Compound, Symmetry, Functional, Remark, Result, experiment
ScAgP₂Se₆, "P3̄1c, No. 163", HSEsol, -, calculated direct band gap 2.50 eV; mass density 4.65 g cm⁻³; formation energy with respect to competing phases -53 meV atom⁻¹, -
AlTeI, "P2₁/m, No. 11", HSE06 hybrid DFT, -, calculated direct band gap 2.32 eV, -
HfMgO₃, "R3c, No. 161", HSE06 hybrid DFT, -, calculated direct band gap 6.94 eV; mass density 7.33 g cm⁻³; formation energy with respect to competing phases 29 meV atom⁻¹, -
NbAgCs₂Se₄, "I4̄, No. 82", HSE06 hybrid DFT, -, calculated direct band gap 1.88 eV, -
KAs₂Te, "Pnma, No. 62", HSE06 hybrid DFT, -, calculated direct band gap 1.50 eV, -
K3HoS3, C2/m, HSE06 hybrid DFT, 4f levels left out, calculated direct band gap 3.57 eV, -
hexagonal HgO, "P3₁21, No. 152", HSE06 hybrid DFT, -, calculated direct band gap 2.70 eV, -
FeO(OH), Cc, r2SCAN+U, -, calculated direct band gap 3.36 eV, -
Cu₅LaS₄, "P2/m, No. 10", DFT (PBE), -, calculated direct band gap 1.08 eV, -
Rb₂SiBr₆, "Fm3̄m, No. 225", HSE06 hybrid DFT, -, calculated direct band gap 2.50 eV, -
BaAl₂O₇B₂, "Cm, No. 8", r2SCAN meta-GGA, -, calculated direct band gap 5.24 eV, BaAl2O7B2 (R32): optical gap 6.19 eV
Th3Pt3Bi4, I-43d, HSE06 hybrid DFT, -, calculated direct band gap 1.11 eV, -